In2VF6 in C2/m, AFM, alternating (001) planes by DFT-HSE06 → largest spin moment on one atom 1.029 μB
Na2MnSnSe4 in I-4, -1.2% uniaxial strain along [001] by DFT-HSE06 → largest spin moment on one atom 4.412 μB
AgTlMnTe2 in F222 by DFT (LDA) → largest spin moment on one atom 3.936 μB
EuAuBi in P63/mmc by PBEsol+SOC → largest spin moment on one atom 6.549 μB, largest orbital moment on one atom, in size 0.288 μB
Pu2O2Se in P-3m1 by DFT-PBEsol → largest spin moment on one atom 4.235 μB
NpNi2 in R-3m, under uniaxial strain of +1.5% in the [0001] direction by DFT-PBEsol (remark: doubtful: the result may have an error that comes from the set-up or the analysis) → largest spin moment on one atom 2.988 μB
Ca5MgIr2O12 in P1 by DFT-PBEsol → largest spin moment on one atom 1.157 μB
CmO2 in Fm-3m, -0.5% (111) biaxial strain by DFT-r2SCAN → largest spin moment on one atom 5.955 μB, energy relative to the unstrained cell 0.453 meV/atom, mean in-plane stress, positive in tension -0.965 GPa
HgMn2GeO6 in R3 by M06-SX → largest spin moment on one atom 4.598 μB
HfTa2VO8 in C222, at p = 3 GPa by DFT-HSE06 → largest spin moment on one atom 2.527 μB
Pd2CrTe4 in C2/m, spins up-down-up-down by DFT (LDA) → largest spin moment on one atom 2.234 μB, energy relative to the parallel start 31.96 meV per Cr atom
ScAgCu2F8 in I-4, +1.2% (001) biaxial strain by SCAN+rVV10 → largest spin moment on one atom 0.801 μB
LiCrS2 in C2/m, at p = 3 GPa by AM05 → largest spin moment on one atom 2.614 μB; vs lab value: LiCrS2 (P-3m1) at ambient pressure: ordered moment = 2.26 μB (powder, for Cr, neutron diffraction)
HfVO4 in C2/m, +1.6% biaxial strain in the (001) plane by DFT-HSE06 → largest spin moment on one atom 1.016 μB, energy relative to the unstrained cell 6.032 meV/atom, mean in-plane stress, positive in tension 4.852 GPa
wurtz-stannite Cu2FeSiS4, up-up-down-down antiferromagnetic order by TM → largest spin moment on one atom 3.110 μB; vs lab value: Cu2FeSiS4 (Pmn21): ordered moment = 2.9 μB (for Fe, 2 K, neutron powder diffraction)
EuZnSbF in P4/nmm, +0.75% [001]/[100] shear strain by DFT-HSE06 → largest spin moment on one atom 6.719 μB
BaFeSeO6 in P312 by mBEEF → largest spin moment on one atom 1.706 μB
LiLu2FeO6 in R-3, magnetic moments in a 120° spiral by PBEsol+U → largest spin moment on one atom 2.620 μB, energy relative to the parallel start -1.524 meV per Fe atom
Sr4CrFeO6 in C2/m, under uniaxial strain of -1.6% in the [001] direction by DFT-PBEsol → largest spin moment on one atom 2.318 μB
FeNiTi2O6 in R3 by SCAN → largest spin moment on one atom 3.682 μB
SnReS4 in C2/m by HISS → largest spin moment on one atom 2.147 μB
FeIn2SnO6 in R3 by DFT-r2SCAN → largest spin moment on one atom 3.655 μB
copper(III) fluoride (CuF3) in C2/m by rSCAN → largest spin moment on one atom 1.171 μB
UGa in P-6m2 by PBEsol+SOC (remark: doubtful) → largest spin moment on one atom 0.040 μB
CsMoSO6 in P312 by LAK → largest spin moment on one atom 0.826 μB
PdFeCl4 in I-4, ferromagnetic alignment by DFT-PBEsol → largest spin moment on one atom 3.442 μB
Li2MnTeO6 in R3, ferromagnetic alignment by PBEsol+U → largest spin moment on one atom 2.589 μB
TiVPb2S8 in P-3m1, at the lattice parameters of TiVSn2S8 by HSE06+D3(BJ) → largest spin moment on one atom 1.150 μB
Li2CrI4 in C2/m by DFT-r2SCAN → largest spin moment on one atom 3.837 μB
RbFeCl3 in Pm-3m, under uniaxial strain of +0.75% in the [001] direction by DFT-PBEsol → largest spin moment on one atom 3.223 μB, energy relative to the unstrained cell 0.082 meV/atom, uniaxial stress, positive in tension 0.373 GPa; vs lab value: unstrained RbFeCl3 (P63/mmc): ordered moment = 2 μB (for Fe, 1.6 K, neutron powder diffraction)
CsInVCl6 in P312, up-up-down-down antiferromagnetic order by HLE16 → largest spin moment on one atom 2.881 μB
CaTiCl5 in C2/c by DFT-r2SCAN → largest spin moment on one atom 0.867 μB